Simulation summary

| Crystal | Space group | Case | Method | Remark | Calculated minimum vertical band gap [eV] | lab value |
|---|---|---|---|---|---|---|
| B3 aluminum phosphide | - | - | DFT (LDA) | - | 3.018 | smallest direct gap 3.6 eV (cubic, 4.2 K, at Γ point) |
| B3NP2 | Imm2 | (100) plane strained biaxially by +3%, remaining dimensions unchanged | GLLB-SC | - | 1.283 | - |
| ordered ZnS0.5Se0.5 | P3m1 | +1.5% [11-20] uniaxial strain | AM05 | - | 1.492 | - |
| CsAu3AsCl | P3m1 | on the lattice of CsAu3PCl | HSE06@PBE | - | 1.215 | - |
| HfSnS4 | P-3m1 | - | HSE06@PBE | - | 2.543 | - |
| ScInGa2O6 | R3 | +1.5% shear, axes [1-100] and [11-20] | DFT-PBEsol | - | 2.948 | - |
| LaLuAl2O6 | P-3m1 | (11-20) biaxial strain, ε = +1.5% | DFT-r2SCAN | - | 4.310 | - |
| wurtzite silicon carbide | - | (10-10) biaxial strain, ε = +1.6% | DFT-HSE06 | - | 4.998 | unstrained SiC (3C, F-43m): smallest direct gap 6.0 eV (298 K) |
| GeTiO4 | P6_3mc | - | GW (G0W0@PBE) | - | 6.985 | - |
| W2Mo2Se3STe4 | - | ultrathin sheet, in-plane strain: +0.5%, biaxial | HSE06@PBE | - | 1.687 | - |
| YTaO4 | P-4m2 | - | GW (G0W0@PBE) | - | 4.250 | YTaO4 (C2/c): band gap 5.0 eV (transmittance) |
| ordered Bi2S1.5Te1.5 | C2/m | - | DFT-PBE | doubtful: the gap is so narrow that the bands may be crossed or inverted | 0.070 | Bi2S1.5Te1.5 (alloy, R-3m): band gap 0.2 eV (ARPES at 10-80 K) |
| Zr2GeSiO8 | R3m | - | HSE06@PBE | - | 6.248 | - |
| Ta2O5 (tantalum pentoxide) | Pbam | - | DFT-PBE | - | 2.992 | Ta2O5 (Amm2): band gap 4.0 eV (powder, diffuse reflectance) |
| Be2GaN2Cl | P-6m2 | fixed Be2LuN2Cl cell | HSE06@PBE | - | 1.983 | - |
| KLaZr2O6 | P4/mmm | fixed KLaTi2O6 cell | DFT (LDA) | - | 3.008 | - |
| Cd2PbSe3 | I-4m2 | - | AM05 | - | 0.988 | - |
| As2Se3 (arsenic triselenide) | C2/m | - | r²SCAN+D3(BJ) | - | 0.807 | As2Se3 (phase not stated): smallest direct gap 2.0 eV (single crystal, 300 K, optical absorption) |
| CsHClF | Ima2 | - | DFT-HSE06 | - | 6.634 | - |
| Sb2Te3 (antimony telluride) | Pnma | (100) biaxial strain, ε = +2% | r²SCAN0 | - | 1.564 | - |
| Al3As2Sb | Cm | +3% biaxial strain in the (001) plane | HSE06@PBE | - | 1.840 | - |
| ordered Hf0.5Ti0.5O2 | Pc | (001) biaxial strain, ε = -2.4% | DFT-HSE06 | - | 4.799 | - |
| ZnI2O6 | P2_1 | (001) biaxial strain, ε = +1.5% | DFT-r2SCAN | - | 3.733 | - |
| ordered Mg0.75Zn0.25Se | C2/m | - | PBE0@PBE | - | 2.708 | - |
| Tl3GeF7 | P4/mbm | - | DFT-r2SCAN | - | 3.939 | - |
| ordered MoS1.75Se0.25 | P3m1 | - | PBE+D3(BJ) | - | 1.229 | - |
| ordered Ge0.5Si0.5C | P-6m2 | - | DFT (LDA) | - | 0.607 | - |
| Hf3Si3N8 | Pm | - | HSE06@PBE | - | 3.394 | - |
| Pb2HgSTe2 | P3m1 | - | r²SCAN0 | - | 2.127 | - |
| Sr2In2O5 | Ima2 | fixed Ba2In2O5 cell | HSE06@PBE | - | 2.092 | - |
| Y3Sc3GaN7 | R3m | fixed Y3Sc3InN7 cell | DFT-PBE | - | 1.054 | - |
| ordered MgS0.8Se0.2 | I4/mmm | - | DFT-HSE06 | - | 3.743 | - |